Within revTPSS, PbMnPAs (P3m1) is found to have a density of states N(E) averaged over approximately E_F ± 0.2 eV of 0.724 states/eV per atom and an average v_F of 3.772 10⁵ m/s.
Experiment gives unstrained LiNbO3 (R3c) a smallest direct gap of 3.8 eV (single crystal, optical absorption). lithium niobate (No. 14) (+2% uniaxial strain along [010]) was studied in DFT-PBEsol, where its calculated smallest valence-to-conduction band gap at the same k-point equals 3.385 eV.
Within DFT-PBEsol, La2GaAlO6 (No. 123) (at 7.5 GPa) is found to have a volume of 10.8 Å^3/atom.
Within vdW-DF-cx, La2RuAlO6 (No. 123) is found to have a density of states N(E) averaged over approximately E_F ± 0.2 eV of 0.284 states/eV per atom.
Within LAK, spinel AlV2O4 (No. 227) is found to have a net spin moment of 0.71 μB/atom.
CdSnO2 (P4/nmm) was studied in DFT (LDA), where its m_e* equals 0.45 m_e.
Within MACE-MPA-0 (machine-learned potential), lutetium niobate (No. 65) is found to have a formation enthalpy of -3.21 eV per atom.
Within DFT-PBE, Mg2TiGeO6 (No. 146) is found to have a volume of 10.3 Å^3/atom.
YIn2Al2N5 (Cm) was studied in HSE06@PBE, where its calculated electronic band gap equals 2.15 eV.
Zr4C3N (R-3m) (-1.5% biaxial strain in the (0001) plane) was studied in PET-OMAD-S (machine-learned potential), where its volume equals 12.2 Å^3/atom.
NaLiClBr (No. 160) was studied in GW (G0W0 from PBE), where its calculated smallest valence-to-conduction band gap at the same k-point equals 7.004 eV.
Experimentally, unstrained K2Se3 (Cmc21) has a volume of 30.89 Å³/atom (diffraction). potassium triselenide (No. 36) (-3% biaxial strain in the (010) plane) was studied in PBE+D3(BJ), where its volume equals 28.6 Å^3/atom.
Within SevenNet-l3i5 (machine-learned potential), niobium digermanide (No. 139) is found to have a volume of 16.7 Å^3/atom.
MnCoNi (P3m1) (+3% biaxial strain in the (0001) plane) was studied in DFT (LDA), where its density of states N(E) averaged over approximately E_F ± 0.2 eV equals 1.812 states/eV per atom, its average v_F equals 2.318 10⁵ m/s and its maximum local spin moment equals 0.001 μ_B.
Within DFT-PBEsol, ZrSiC2 (No. 186) is found to have a volume of 13.2 Å^3/atom.
Experiment gives BiMnO3 (monoclinic distorted perovskite, C2/c) a band gap of 0.9 eV (powder, soft X-ray emission and absorption). BiMnO3 (R3c) was studied in vdW-DF-C09, where its calculated electronic band gap equals 0.00 eV.
Within HSE06@PBE, calcite-type gallium borate (No. 167) is found to have a calculated electronic band gap of 6.04 eV.
NiAgCu2 (No. 11) (-3% biaxial strain in the (010) plane) was studied in LDA+SOC, where its calculated electronic band gap equals 0.00 eV.
zinc tin nitride (No. 160) was studied in DFT-PBEsol, where its K_0 equals 141 GPa.
Within DFT (r2SCAN), SnGeSeTe (No. 99) is found to have a calculated smallest valence-to-conduction band gap at the same k-point of 0.226 eV.
PbSnSe2 (No. 166) (+1.2% uniaxial strain along [11-20]) was studied in DFT-PBE, where its E(ε) − E(0) equals 0.663 meV per atom and its uniaxial normal stress (compression negative) equals 0.668 GPa.
Ta2VC3 (C2/c) (+2.25% shear strain between [100] and [010]) was studied in DFT (r2SCAN), where its mean nearest-neighbour distance equals 2.134 Å, its shortest bond length from V to its first coordination sphere equals 2.088 Å and its longest V bond length in the first coordination shell equals 2.302 Å.
Within SevenNet-l3i5 (machine-learned potential), KBiNb2O6 (No. 123) is found to have a formation enthalpy of -2.03 eV per atom.
Within PBEsol+U, Ba3CdP2O (No. 123) (on the lattice of Ba3ZnP2O) is found to have a directional harmonic mean hole mass ⟨1/m_h*⟩⁻¹ of 0.277 m_e.